Calculated properties

tetragonal lanthanum rhodium cobalt arsenide La₂RhCo₃As₄ (space group P-4m2), substitutional Sc on the La site (ScLa), dopant: Sc, 12.5% by DFT (PBEsol) -> lattice parameter a 4.151 Å, lattice parameter c 9.478 Å, average distance from the impurity site to the 17 nearest atoms 3.124 Å, ΔV_atom/V_atom -1.274 %
In2Ga2BAs5 (space group R3m), Si substituting for As (next to 1 Ga and 3 In), 5% Si by DFT (r2SCAN) -> lattice parameter a 4.003 Å, lattice parameter c 50.05 Å, average distance from the impurity site to the 4 nearest atoms 2.486 Å, ΔV_atom/V_atom -0.414 %
hexagonal intermetallic PdPtSn (space group P-62m), substitutional Ni on the Pt site (NiPt), substituted fraction x = 1/9 by DFT (r2SCAN) -> lattice parameter a 7.266 Å, lattice parameter c 3.381 Å, average distance from the impurity site to the 12 nearest atoms 2.893 Å, ΔV_atom/V_atom -1.095 %
tetragonal LiMgBN₂ (space group I-4m2), substitutional O on the N site (ON), substituted fraction x = 1/18 by DFT (r2SCAN) -> lattice parameter a 3.803 Å, lattice parameter c 8.781 Å, average distance from the dopant site to its nearest neighbor 1.315 Å, ΔV_atom/V_atom 0.862 %
orthorhombic samarium cobalt silicide SmCoSi₃ (space group Fmm2) by DFT (PBEsol) -> lattice parameter a 5.709 Å, lattice constant b 5.719 Å, lattice parameter c 9.539 Å
γ-trititanium pentoxide by DFT (r2SCAN) -> lattice parameter a 10.09 Å, lattice constant b 5.029 Å, lattice parameter c 7.199 Å, conventional unit cell angle β 112.2 deg [measured: a = 10.115, b = 5.074, c = 7.182 Å (on the paper's own axes)]
cubic intermetallic CrIr₃ (space group Pm-3m), substitutional Nb on the Ir site (NbIr), substituted fraction x = 1/24 by DFT (r2SCAN) -> lattice parameter a 3.820 Å, average distance from the impurity site to the 12 nearest atoms 2.731 Å, ΔV_atom/V_atom 1.091 %
Sc4GeN3 (space group P63/mmc), In substituting for Ge, 1 in 6 by DFT (r2SCAN) -> lattice parameter a 3.214 Å, lattice parameter c 24.09 Å, average distance from the impurity site to the 12 nearest atoms 3.092 Å, ΔV_atom/V_atom 1.092 %
trigonal intermetallic V₃Mo₂Cr₄ (space group P-3m1) by DFT (r2SCAN) -> lattice parameter a 4.175 Å, lattice parameter c 7.681 Å, ρ 7.917 g cm⁻³, ⟨d_NN⟩ 2.518 Å, shortest interatomic distance 2.474 Å
tetragonal ordered Mg₀.₅Cd₀.₅SiP₂ (space group I-4), substitutional B on the Si site (BSi) (site 1 of 2), substituted fraction x = 1/8 by DFT (r2SCAN) -> lattice parameter a 5.682 Å, lattice parameter c 10.14 Å, average distance from the impurity site to the 4 nearest atoms 2.016 Å, ΔV_atom/V_atom -2.580 %
RhTeBr, sheet by hybrid DFT (HSE06) -> lattice parameter a 3.728 Å, lattice constant b 6.754 Å, vertical height h between the lowest and highest atoms 2.900 Å
Rb3CrO8 (space group I-42m) by hybrid DFT (HSE06) -> lattice parameter a 7.005 Å, lattice parameter c 7.954 Å [measured: a = 6.982 Å (powder X-ray diffraction)]
orthorhombic intermetallic V₃Pt₂ (space group Fmmm) by DFT (r2SCAN) -> lattice parameter a 3.773 Å, lattice constant b 3.777 Å, lattice parameter c 19.67 Å, ρ 12.87 g cm⁻³, ⟨d_NN⟩ 2.669 Å, average bond length from Pt to its 12 closest atoms 2.702 Å
sodalite-type tetracalcium trialuminate, substitutional In on the Ca site (InCa), substituted fraction x = 1/8 by DFT (r2SCAN) -> lattice parameter a 8.807 Å, average distance from the impurity site to the 4 nearest atoms 2.304 Å, ΔV_atom/V_atom -0.062 %
B2 MnPd (space group Pm-3m) by DFT (r2SCAN) -> lattice parameter a 3.108 Å [measured: a = 3.15 Å (diffraction)]
AgCu2Al4 (space group I4mm), Zn substituting for Cu (next to 8 Al and 4 Cu), 1 in 10 by DFT (r2SCAN) -> lattice parameter a 2.784 Å, lattice parameter c 26.68 Å, average distance from the impurity site to the 12 nearest atoms 2.704 Å, ΔV_atom/V_atom 0.732 %
MoIrO6 (space group P4/mnc), Os substituting for Ir, 1 in 4 by DFT (PBEsol) -> lattice parameter a 5.311 Å, lattice parameter c 7.510 Å, average distance from the impurity site to the 6 nearest atoms 1.838 Å, ΔV_atom/V_atom 0.075 %
triclinic silica (space group P1), substitutional Nb on the Si site (NbSi) (site 2 of 4), dopant: Nb, 5% by DFT (PBEsol) -> lattice parameter a 4.967 Å, lattice constant b 7.130 Å, lattice parameter c 7.089 Å, average distance from the impurity site to the 4 nearest atoms 1.907 Å, ΔV_atom/V_atom 2.403 %
triclinic Ca₂Au₄SO₇ (space group P1), dopants on nearby sites by hybrid DFT (HSE06) -> lattice parameter a 6.714 Å, lattice constant b 6.748 Å, lattice parameter c 8.825 Å, shortest S–S distance 2.847 Å
rhombohedral ruthenium(III) iodide (space group R-3) by r2SCAN+rVV10 -> lattice parameter a 6.845 Å, lattice parameter c 18.87 Å, ρ 6.269 g cm⁻³, ⟨d_NN⟩ 2.667 Å, mean interlayer spacing ⟨d⟩ 6.290 Å [measured: a = 6.791, c = 19.026 Å (single crystal, 300 K, single-crystal X-ray diffraction); RuI3 (hexagonal, P63/mcm): density = 6 g/cm³ (298 K)]
orthorhombic intermetallic Pd₈AuIn₂ (space group Immm) by DFT (r2SCAN) -> lattice parameter a 4.240 Å, lattice constant b 7.085 Å, lattice parameter c 12.13 Å, ρ 11.65 g cm⁻³, ⟨d_NN⟩ 2.714 Å, shortest interatomic distance 2.682 Å
MAX-phase Ta₂GaC, substitutional vanadium on the Ta site, substituted fraction x = 1/16 by DFT (r2SCAN) -> lattice parameter a 3.098 Å, lattice parameter c 13.51 Å, average distance from the impurity site to the 3 nearest atoms 2.079 Å, ΔV_atom/V_atom -0.912 %
trigonal intermetallic PtAuGa₂ (space group P-3m1), substitutional Pd on the Au site (PdAu), substituted fraction x = 1/9 by DFT (r2SCAN) -> lattice parameter a 3.903 Å, lattice parameter c 5.397 Å, average distance from the impurity site to the 8 nearest atoms 2.626 Å, ΔV_atom/V_atom -0.718 %
monoclinic Cs₄AuHCl₂ (space group P2/m), substitutional S on the Cl site (SCl) (site 1 of 2), substituted fraction x = 1/8 by DFT (r2SCAN) -> lattice parameter a 8.589 Å, lattice constant b 4.942 Å, lattice parameter c 8.521 Å, average distance from the impurity site to the 6 nearest atoms 3.595 Å, ΔV_atom/V_atom 0.356 %
rhombohedral hafnium ditelluride (space group R-3m) by r2SCAN+D3(BJ) -> lattice parameter a 3.964 Å, lattice parameter c 20.86 Å, ρ 7.609 g cm⁻³, ⟨d_NN⟩ 2.878 Å, mean interlayer spacing ⟨d⟩ 6.955 Å
rhombohedral magnesium beryllium cadmium sulfide Mg₂BeCdS₄ (space group R3m) by DFT (r2SCAN) -> lattice parameter a 3.891 Å, lattice parameter c 77.64 Å
potassium sodium vanadium oxide KNa₂VO₄, (100) film, ~14 Å thick, indexed on the ordered crystal's axes by DFT (PBEsol) -> lattice parameter a 5.728 Å, lattice constant b 7.289 Å, ⟨d_NN⟩ 1.973 Å, vertical height h between the lowest and highest atoms 13.28 Å
BaLa3, (11-20) film, about 11 Å thick by DFT (PBEsol) -> lattice parameter a 6.452 Å, lattice constant b 12.61 Å, ⟨d_NN⟩ 3.551 Å, vertical height h between the lowest and highest atoms 10.92 Å
ullmannite-type IrSbSe by hybrid DFT (HSE06) -> lattice parameter a 6.189 Å, ρ 11.01 g cm⁻³, ⟨d_NN⟩ 2.564 Å, average bond length from Se to its 4 closest atoms 2.564 Å [measured: a = 6.184 Å (pyrite type, 298 K, ordered), density = 11.04 g/cm³ (pyrite type, 298 K, ordered, X-ray density)]
tetragonal intermetallic MgRh₃In₂ (space group P4/mmm), substitutional Pb on the In site (PbIn), substituted fraction x = 1/8 by DFT (r2SCAN) -> lattice parameter a 3.191 Å, lattice parameter c 9.472 Å, average distance from the impurity site to the 14 nearest atoms 2.956 Å, ΔV_atom/V_atom 0.959 %
rhombohedral intermetallic Mg₂Hf₂Pt₃ (space group R3m), substitutional Pb on the Mg site (PbMg) (13-fold site), substituted fraction x = 1/8 by DFT (r2SCAN) -> lattice parameter a 4.545 Å, lattice parameter c 22.07 Å, average distance from the impurity site to the 13 nearest atoms 3.060 Å, ΔV_atom/V_atom 1.685 %
BaRh2Zn2 (space group I4/mmm), La substituting for Ba, 1 in 5 by DFT (r2SCAN) -> lattice parameter a 4.529 Å, lattice parameter c 9.740 Å, average distance from the impurity site to the 18 nearest atoms 3.392 Å, ΔV_atom/V_atom -2.362 %